Simulation summary

Co3PtCu2 (#38) (at the lattice parameters of Co3NiCu2) was studied in HSE06 hybrid DFT, where its calculated band gap equals 0.00 eV.
Cu2CoS3 (Pmmn) (+1% uniaxial strain along [001], other dimensions held) was studied in DFT (PBEsol), where its density of states within about 0.4 eV of the Fermi level equals 0.677 states/eV per atom, its energy relative to the unstrained cell equals 0.386 meV/atom and its uniaxial stress, positive in tension equals 0.819 GPa.
Within r2SCAN meta-GGA, ZrPd2NiGe2 (#115) is found to have a volume of 16.3 Å³/atom.
MgTiRh4Zn2 (#119) was studied in optB86b-vdW, where its density of states within about 0.4 eV of the Fermi level equals 0.419 states/eV per atom.
BaZn2Si2O7 (#63) was studied in r2SCAN meta-GGA, where its lattice constant a equals 12.97 Å, its lattice constant b equals 7.848 Å, its lattice constant c equals 6.630 Å, its density equals 4.294 g/cm³, its mean distance to the nearest neighbour equals 1.764 Å and its shortest distance from Zn to its first shell of neighbours equals 1.945 Å.
β-Nb2C (#162) (-2% strain applied along the [11-20] axis) was studied in MS-B86bl, where its calculated band gap equals 0.00 eV. Measurements on unstrained NbC0.5 (alloy, orthorhombic) find a band gap of 0 eV (a metal, no gap).
Within HSE06 hybrid DFT, Mn2Co3Si (#194) is found to have an energy of formation of -0.32 eV/atom.
PdAuAg2Bi6 (#3) was studied in SCAN+rVV10, where its density of states within about 0.2 eV of the Fermi level equals 0.407 states/eV per atom.
CaGa2SSe3 (#1) was studied in TASK, where its hole mass (harmonic mean over directions) equals 1.239 m_e.
hexagonal close-packed Ru (ε_biax = -0.8% in the (0001) plane) was studied in MS-PBEl, where its density of states within about 0.2 eV of the Fermi level equals 0.738 states/eV per atom, its mean Fermi velocity equals 7.206 10⁵ m/s, its energy relative to the unstrained cell equals 4.218 meV/atom and its mean in-plane stress, positive in tension equals -6.141 GPa.
Pb2Hg2S3Se (#160) was studied in MACE-MPA-0+D3(BJ) (machine-learned potential), where its energy of formation equals -0.36 eV/atom.
Within PET-OMat-S (machine-learned potential), CoPtFe6 (P-6m2) (remark: not the ground state) is found to have an elastic constant C44 of 55.33 GPa, a Poisson's ratio (Hill average) of 0.318, a longitudinal speed of sound in a polycrystal of 4.984 km/s, a transverse speed of sound in a polycrystal of 2.572 km/s and an elastic Debye temperature of 376.7 K.
Within HSE06 hybrid DFT, MoRh (#123) (ε_biax = -1.6% in the (001) plane) is found to have a density of states within about 0.2 eV of the Fermi level of 0.415 states/eV per atom and a mean Fermi velocity of 8.875 10⁵ m/s.
Zr2PdMn3Al2 (#156) (ε_biax = -1.6% in the (10-10) plane) was studied in PBEsol+DMFT, where its largest lasting moment of a d shell in the paramagnet equals 2.632 μB and its largest instantaneous moment of a d shell equals 3.036 μB.
Within PET-OMat-S (machine-learned potential), Ga3In3P2Sb4 (Cm) (-1.5% biaxial strain in the (001) plane) is found to have an energy relative to the unstrained cell of 4.368 meV/atom and a mean in-plane stress, positive in tension of -1.568 GPa.
Li4Ge2S5O (#8) was studied in r2SCAN meta-GGA, where its calculated smallest direct gap equals 1.040 eV.
Within MACE-MPA-0 (machine-learned potential), Li3NpS4 (#69) is found to have a volume of 18.7 Å³/atom.
Within HSEsol, FeSi2 (P4/mmm) is found to have a calculated band gap of 0.00 eV. Experiment gives FeSi2 (beta (orthorhombic), Cmce) a band gap of 0.81 eV (single crystal, 70 K, optical transmission).
CaAgTeCl (#166) was studied in rev-vdW-DF2, where its volume equals 26.3 Å³/atom.
MnFeCo2Si2 (#26) was studied in MACE-MPA-0 (machine-learned potential), where its bulk modulus equals 141 GPa.
Within SOGGA, SnPtS4 (#10) (remark: doubtful: it includes the strain energy of another functional's geometry) is found to have an energy of formation of -0.46 eV/atom.
Within DFT-LDA, MgIn2SnN4 (Pmm2) (remark: doubtful: it includes the strain energy of another functional's geometry) is found to have an energy of formation of -0.43 eV/atom.
CaRhFeAsP (#44) (under +1.5% shear between [010] and [001]) was studied in DFT-LDA (remark: doubtful: it relaxed to a cell whose proportions differ from the given one's by over 8%), where its calculated band gap equals 0.00 eV.
Within DFT-LDA, TaRu (#123) (ε_biax = +0.5% in the (100) plane) is found to have a density of states within about 0.2 eV of the Fermi level of 1.002 states/eV per atom, a mean Fermi velocity of 5.035 10⁵ m/s, an energy relative to the unstrained cell of 0.843 meV/atom and a mean in-plane stress, positive in tension of 1.932 GPa.
Within DFT (PBEsol), Ba4Se3 (#12) (at the lattice parameters of Sr4Se3) is found to have a bulk modulus of 43 GPa.
Sr3Ga3Ge2TaO14 (P321) (+2% biaxial strain in the (0001) plane) was studied in MACE-MPA-0 (machine-learned potential), where its energy relative to the unstrained cell equals 4.802 meV/atom and its mean in-plane stress, positive in tension equals 2.655 GPa.
Within r²SCAN+D3(BJ), C4H8N2O4 (#12) (pressurized to 4 GPa) is found to have a volume of 8.0 Å³/atom. In the lab, C4H8N2O4 (C2/m) at ambient pressure shows a volume of 9.35 Å³/atom (diffraction).
HfZr2O6 (P-3m1) was studied in HSE06 hybrid DFT, where its calculated band gap equals 5.06 eV.
Within MACE-MPA-0 (machine-learned potential), VMoPt4 (Pmmm) is found to have an energy of formation of -0.45 eV/atom.
Nb2PtAl3 (#166) was studied in HSEsol+SOC, where its density of states within about 0.2 eV of the Fermi level equals 0.384 states/eV per atom.
CoFe (#62) was studied in PBEsol+DMFT, where its largest lasting moment of a d shell in the paramagnet equals 2.042 μB and its largest instantaneous moment of a d shell equals 2.499 μB.
Within DFT-LDA, Li2GeF6 (P321) is found to have a mean electron mass of 0.80 m_e.